First-principles data

When PbSrPBr in R3m (+0.5% uniaxial strain along [1-100]) is calculated with rev-vdW-DF2, the mean atomic volume is 30.9 A^3/atom.
We ran PBEsol on AgAuIn4 in P-6m2 and found that its mean atomic volume is 22.1 A^3/atom.
We ran Stillinger-Weber (force field) on Hg6S5Se in P31m and found that its mean atomic volume is 25.6 A^3/atom.
When WIr5 intermetallic in No. 38 is calculated with PET-OMat-S (machine-learned potential), the mean atomic volume is 14.7 A^3/atom.
When MnCoNi2 intermetallic in No. 47 is calculated with MACE-MPA-0 (machine-learned potential), the mean atomic volume is 11.4 A^3/atom.
When BeCd3S4 in I-42m is calculated with PET-OMat-S (machine-learned potential), the mean atomic volume is 22.6 A^3/atom.
When chromium selenide bromide in No. 12 (parallel magnetic moments) is calculated with r2SCAN+rVV10, the mean atomic volume is 23.3 A^3/atom.
When Ta5WCo4 intermetallic in No. 123 is calculated with vdW-DF3-opt1, the mean atomic volume is 14.4 A^3/atom.
We ran Stillinger-Weber (force field) on ordered ZnTe0.5Se0.5 in No. 115 and found that its mean atomic volume is 25.6 A^3/atom.
When Ti2TaAl in P4/mmm is calculated with PBEsol, the mean atomic volume is 16.5 A^3/atom.
We ran LDA on Li8Pb intermetallic in No. 139 and found that its mean atomic volume is 18.5 A^3/atom.
When Ti3FeCu intermetallic in No. 69 is calculated with PET-OMat-S (machine-learned potential), the mean atomic volume is 15.3 A^3/atom.
When LaTa2Ge2 in I4/mmm is calculated with PET-OMAD-S (machine-learned potential), the mean atomic volume is 20.2 A^3/atom.
When Al5NAs3Sb in No. 8 is calculated with r2SCAN, the mean atomic volume is 21.9 A^3/atom.
We ran BEEF-vdW on β-tungsten monoboride (ε_[010] = +1.6%, uniaxial) and found that its mean atomic volume is 10.6 A^3/atom. In experiments on unstrained WB (I41/amd), the volume is 10.27 Å³/atom (diffraction).
When Mo3Pt5 intermetallic in No. 25 (ε_[100] = +2.4%, uniaxial) is calculated with r2SCAN, the mean atomic volume is 15.4 A^3/atom.
When PdNi2AsTe in No. 11 is calculated with SevenNet-0 (machine-learned potential), the mean atomic volume is 17.4 A^3/atom.
When Pb2ZnSnTe4 (lead zinc tin telluride) in No. 160 is calculated with PET-OMAD-S (machine-learned potential), the mean atomic volume is 29.8 A^3/atom.
When AlB5N6 in No. 156 ((10-10) biaxial strain, ε = -2.4%) is calculated with PBEsol, the mean atomic volume is 6.3 A^3/atom.
We ran r2SCAN on Y2Pt2In intermetallic in No. 127 and found that its mean atomic volume is 22.0 A^3/atom.
When ordered Ba0.75Sr0.25NiO2 in No. 44 (ε_[001] = -1%, uniaxial) is calculated with PET-OMat-S (machine-learned potential), the mean atomic volume is 15.8 A^3/atom.
We ran r2SCAN on Y4LuP5 (yttrium lutetium phosphide) in No. 87 ((001) biaxial strain, ε = +3%) and found that its mean atomic volume is 23.7 A^3/atom.
We ran vdW-DF on NbMo intermetallic in No. 12 and found that its mean atomic volume is 17.4 A^3/atom.
We ran r2SCAN+rVV10 on CI3F in Pnma (at 6 GPa) and found that its mean atomic volume is 24.5 A^3/atom.
When Cu2SiP2 in No. 122 is calculated with r2SCAN, the mean atomic volume is 15.6 A^3/atom.
When SnAs4Se7 in No. 164 is calculated with optB88-vdW, the mean atomic volume is 25.3 A^3/atom.
We ran PBEsol on Y5HfZn6 intermetallic in No. 71 and found that its mean atomic volume is 20.9 A^3/atom.
We ran HSE06 on YAu2Al2 intermetallic in No. 139 and found that its mean atomic volume is 19.8 A^3/atom.
We ran PET-OMat-S+D3(BJ) (machine-learned potential) on SNF in P-421c (at 1 GPa) and found that its mean atomic volume is 13.8 A^3/atom.
We ran PET-OMat-S (machine-learned potential) on ordered Cu2NiSi0.5Ge0.5O5 in No. 8 (ε_[001] = +1.5%, uniaxial) and found that its mean atomic volume is 11.9 A^3/atom.
When Ti8V intermetallic in No. 139 is calculated with PET-OMat-S (machine-learned potential), the mean atomic volume is 16.9 A^3/atom.
We ran PET-OMAD-S (machine-learned potential) on Ba2HfNbO6 (barium hafnium niobium oxide) in No. 225 ((111) biaxial strain, ε = +2%) and found that its mean atomic volume is 14.3 A^3/atom.